trigonal V2WS4Se2 [P3m1, No. 156] / BEEF-vdW / total magnetic moment per atom 0.21 μ_B/atom
rhombohedral V2Se3Te [R3m, No. 160] / optB88-vdW (remark: doubtful: it includes the strain energy of another functional's geometry) / enthalpy of formation -0.61 eV atom⁻¹
hexagonal intermetallic SrAgBi [P-6m2, No. 187] / PBEsol / ΘD (elastic) 177.6 K
Ruddlesden-Popper TiSr2O4, +3% shear strain between [110] and [001] / PBEsol / elastic strain energy 2.653 meV atom⁻¹ / shear component of the stress tensor 2.117 GPa
orthorhombic C4H10N2O4 [P212121, No. 19], at 2 GPa / PET-MAD-S 1.6+D3(BJ) (machine-learned potential) / volume per atom 7.3 Å³/atom; vs measured: C4H10N2O4 (P212121) at ambient pressure: volume 8.11 Å³/atom (diffraction)
InGa6P4Sb3 [Cm], +0.5% uniaxial strain along [010] / r2SCAN / 50th-percentile optical transition energy 3.816 eV / elastic strain energy 0.164 meV atom⁻¹ / uniaxial stress (tension positive) 0.523 GPa
monoclinic IrAsO4 [C2/c, No. 15] / HSE06 / calculated band gap 0.00 eV
Ta2SiC [P63/mmc] / r2SCAN / enthalpy of formation -0.58 eV atom⁻¹